When NiPtRu2Si2 (P4/mmm) is calculated with SevenNet-l3i5 (machine-learned potential), the shear modulus (Hill average) is 52.71 GPa, the Young's modulus (Hill average) is 147.9 GPa, the elastic constant C11 is 305.6 GPa, the elastic constant C12 is 225.6 GPa, the elastic constant C13 is 224.7 GPa and the elastic constant C33 is 340.8 GPa.
We ran Stillinger-Weber (force field) on Hg6S2SeTe3 (P3m1) and found that its shear modulus (Hill average) is 16.25 GPa, its Young's modulus (Hill average) is 43.93 GPa, its elastic constant C11 is 69.90 GPa, its elastic constant C12 is 39.37 GPa, its elastic constant C13 is 36.73 GPa and its elastic constant C33 is 79.12 GPa.
We ran PET-OMat-S (machine-learned potential) on NbSb (P213) and found that its shear modulus (Hill average) is 56.12 GPa, its Young's modulus (Hill average) is 147.4 GPa, its elastic constant C11 is 194.0 GPa, its elastic constant C12 is 100.3 GPa, its elastic constant C44 is 63.33 GPa and its Poisson's ratio (Hill average) is 0.313.
We ran MACE-MPA-0 (machine-learned potential) on Sc3NiGa3Ge2 (P-62m) and found that its shear modulus (Hill average) is 49.62 GPa, its Young's modulus (Hill average) is 126.5 GPa, its elastic constant C11 is 141.0 GPa, its elastic constant C12 is 70.39 GPa, its elastic constant C13 is 64.22 GPa and its elastic constant C33 is 165.5 GPa.
When CuMn7O8 (P4/mmm) (with the lattice vectors of Mg7CuO8) is calculated with MACE-MPA-0 (machine-learned potential), the shear modulus (Hill average) is 69.31 GPa, the Young's modulus (Hill average) is 191.4 GPa, the elastic constant C11 is 375.9 GPa, the elastic constant C12 is 203.4 GPa, the elastic constant C13 is 219.6 GPa and the elastic constant C33 is 373.1 GPa.
When Co6SbSi (P4/mmm) is calculated with MACE-MPA-0 (machine-learned potential), the shear modulus (Hill average) is 65.32 GPa, the Young's modulus (Hill average) is 174.8 GPa, the elastic constant C11 is 247.1 GPa, the elastic constant C12 is 117.5 GPa, the elastic constant C13 is 168.6 GPa and the elastic constant C33 is 226.4 GPa.
When BeCu2PbTe4 (I-4) is calculated with PET-MAD-S 1.6 (machine-learned potential), the shear modulus (Hill average) is 17.56 GPa, the Young's modulus (Hill average) is 46.77 GPa, the elastic constant C11 is 60.94 GPa, the elastic constant C12 is 39.35 GPa, the elastic constant C13 is 38.88 GPa and the elastic constant C33 is 61.14 GPa.
We ran MACE-MPA-0 (machine-learned potential) on As2In3P (Immm) and found that its shear modulus (Hill average) is 29.51 GPa, its Young's modulus (Hill average) is 77.36 GPa, its Poisson's ratio (Hill average) is 0.311, its longitudinal speed of sound in a polycrystal is 4.087 km/s, its transverse speed of sound in a polycrystal is 2.141 km/s and its elastic Debye temperature is 252.2 K.
We ran DFT-PBEsol on ordered Cs0.5K2.5P (P3m1) (with the lattice vectors of RbK5P2) and found that its shear modulus (Hill average) is 6.46 GPa, its Young's modulus (Hill average) is 17.17 GPa, its elastic constant C11 is 25.89 GPa, its elastic constant C12 is 15.71 GPa and its elastic constant C13 is 7.30 GPa.
When CdGa4S7 (C2/c) is calculated with MACE-MPA-0 (machine-learned potential), the shear modulus (Hill average) is 18.79 GPa, the Young's modulus (Hill average) is 49.53 GPa, the Poisson's ratio (Hill average) is 0.318, the longitudinal speed of sound in a polycrystal is 4.419 km/s, the transverse speed of sound in a polycrystal is 2.284 km/s and the elastic Debye temperature is 265.2 K.
When As2TeZn (R3m) is calculated with BEEF-vdW, the shear modulus (Hill average) is 20.87 GPa, the Young's modulus (Hill average) is 52.93 GPa, the elastic constant C11 is 74.25 GPa, the elastic constant C12 is 33.17 GPa and the elastic constant C13 is 18.86 GPa.
When cristobalite-type germanium dioxide (P41212) is calculated with DFT-PBEsol, the shear modulus (Hill average) is 23.44 GPa, the Young's modulus (Hill average) is 49.27 GPa, the elastic constant C11 is 42.13 GPa, the elastic constant C12 is 1.92 GPa and the elastic constant C13 is 9.04 GPa. Experimentally, GeO2 (amorphous, vitreous) has a shear modulus of 18.9 GPa (77 K) and a Young's modulus of 43.3 GPa (298 K).
We ran MACE-MPA-0 (machine-learned potential) on ditungsten nitride (P-31m) and found that its shear modulus (Hill average) is 87.78 GPa, its Young's modulus (Hill average) is 238.5 GPa, its elastic constant C11 is 378.3 GPa, its elastic constant C12 is 210.9 GPa, its elastic constant C13 is 250.0 GPa and its elastic constant C33 is 350.1 GPa. In the lab, W2N (fcc, Fm-3m) shows a Young's modulus of 295 GPa (film, 298 K, nanoindentation).
When CrCu3 (I4/mmm) (with the lattice vectors of CrAl3) is calculated with PET-OMat-S (machine-learned potential), the shear modulus (Hill average) is 29.73 GPa, the Young's modulus (Hill average) is 76.87 GPa and the Poisson's ratio (Hill average) is 0.293.
We ran PET-MAD-S 1.6 (machine-learned potential) on BaPb2Te3 (P-3m1) and found that its shear modulus (Hill average) is 20.26 GPa, its Young's modulus (Hill average) is 51.28 GPa, its elastic constant C11 is 62.03 GPa, its elastic constant C12 is 18.39 GPa, its elastic constant C13 is 28.69 GPa and its elastic constant C33 is 52.36 GPa.
When NiPt7 (I4/mmm) is calculated with SevenNet-l3i5 (machine-learned potential) (remark: not the ground state), the shear modulus (Hill average) is 66.61 GPa, the Young's modulus (Hill average) is 183.4 GPa, the highest zone-centre vibration of the computed cell is 172.5 cm⁻¹, the Poisson's ratio (Hill average) is 0.377, the longitudinal speed of sound in a polycrystal is 4.170 km/s and the transverse speed of sound in a polycrystal is 1.854 km/s.
When BeHgPbSe4 (Ama2) is calculated with MACE-MPA-0 (machine-learned potential), the shear modulus (Hill average) is 9.19 GPa, the Young's modulus (Hill average) is 24.41 GPa, the highest zone-centre vibration of the computed cell is 512.6 cm⁻¹, the energy relative to the I-4 order is 23.45 meV/atom, the Poisson's ratio (Hill average) is 0.328 and the longitudinal speed of sound in a polycrystal is 2.403 km/s.
When AuHg2GaTe4 (I-42m) is calculated with PET-OMat-S (machine-learned potential), the shear modulus (Hill average) is 16.22 GPa, the Young's modulus (Hill average) is 42.50 GPa, the elastic constant C11 is 51.32 GPa, the elastic constant C12 is 30.61 GPa, the elastic constant C13 is 30.88 GPa and the elastic constant C33 is 48.13 GPa.
We ran DFT (r2SCAN) on K2Li2HfS4 (C2/m) and found that its shear modulus (Hill average) is 26.16 GPa, its Young's modulus (Hill average) is 64.69 GPa, its Poisson's ratio (Hill average) is 0.237, its longitudinal speed of sound in a polycrystal is 4.690 km/s and its transverse speed of sound in a polycrystal is 2.755 km/s.
We ran DFT (LDA) on MgO6Sc2Si (R-3) and found that its shear modulus (Hill average) is 95.89 GPa, its Young's modulus (Hill average) is 240.1 GPa, its elastic constant C11 is 359.0 GPa, its elastic constant C12 is 142.9 GPa and its elastic constant C13 is 57.98 GPa.
We ran MACE-MPA-0 (machine-learned potential) on N2Sn3Zr6 (C2/m) and found that its shear modulus (Hill average) is 50.66 GPa, its Young's modulus (Hill average) is 133.2 GPa, its Poisson's ratio (Hill average) is 0.315, its longitudinal speed of sound in a polycrystal is 5.052 km/s, its transverse speed of sound in a polycrystal is 2.625 km/s and its elastic Debye temperature is 327.1 K.
When AlCoSr2 (R3m) (with the lattice vectors of Sr2PdAl) is calculated with PET-OMat-S (machine-learned potential), the shear modulus (Hill average) is 4.31 GPa, the Young's modulus (Hill average) is 10.65 GPa, the elastic constant C11 is 42.79 GPa, the elastic constant C12 is 18.08 GPa, the elastic constant C13 is -1.23 GPa and the elastic constant C33 is 0.43 GPa.
We ran optB88-vdW on wurtzite HgTe (P63mc) and found that its shear modulus (Hill average) is 10.33 GPa, its Young's modulus (Hill average) is 28.20 GPa, its elastic constant C11 is 49.08 GPa, its elastic constant C12 is 30.74 GPa, its elastic constant C13 is 23.21 GPa and its elastic constant C33 is 60.36 GPa. Measurements on HgTe (F-43m) find a shear modulus of 14.7 GPa and a Young's modulus of 39.4 GPa (290 K, Hill average from single-crystal stiffnesses).
We ran SevenNet-l3i5 (machine-learned potential) on Mg2NiO3 (P-3m1) and found that its shear modulus (Hill average) is 98.05 GPa, its Young's modulus (Hill average) is 244.9 GPa, its elastic constant C11 is 299.8 GPa, its elastic constant C12 is 101.2 GPa, its elastic constant C13 is 90.73 GPa and its elastic constant C33 is 297.8 GPa.